DFT results

Formula & Symmetry & Case & Functional & Remark & Result & measured \\
\hline
Ru$_2$Co$_2$PdSi$_{10}$ & R3m & - & r2SCAN & - & density of states within about 0.4 eV of the Fermi level 0.334 states/eV per atom & - \\
InScZnO$_4$ & R3m & +1.6% biaxial strain in the (11-20) plane & PBEsol & - & volume 12.8 Å³ per atom & - \\
titanium disulfide & P$\bar{3}$m1 & - & PET-OMAD-S (machine-learned potential) & doubtful: it includes the strain energy of another functional's geometry & formation energy -1.36 eV per atom & formation enthalpy -407 kJ/mol (powder, thermochemical tables of Kubaschewski et al.) \\
alpha-iron & - & -1.2% uniaxial strain along [001] & PBE & - & density of states within about 0.2 eV of the Fermi level 0.930 states/eV per atom; mean Fermi velocity 4.235 10⁵ m/s; spin polarisation near the Fermi level 45.13 %; largest spin moment on one atom 2.132 μB & unstrained Fe (bcc, Im-3m): ordered moment 2.2 μB (for Fe, 0 K, neutron diffraction) \\
wurtzite ZnO & P63mc & - & PET-OMAD-S (machine-learned potential) & - & lowest optical phonon at the zone centre (negative if imaginary) 85.81 cm⁻¹ & - \\
aluminum phosphate & I$\bar{4}$ & +2.4% uniaxial strain along [110] & GLLB-SC & - & electron effective mass 0.61 electron masses & - \\
SbGa2AlN4 & Pm & - & LDA & - & volume 12.2 Å³ per atom & - \\
LiSbSe2 & Cmme & - & r2SCAN & - & volume 23.2 Å³ per atom & - \\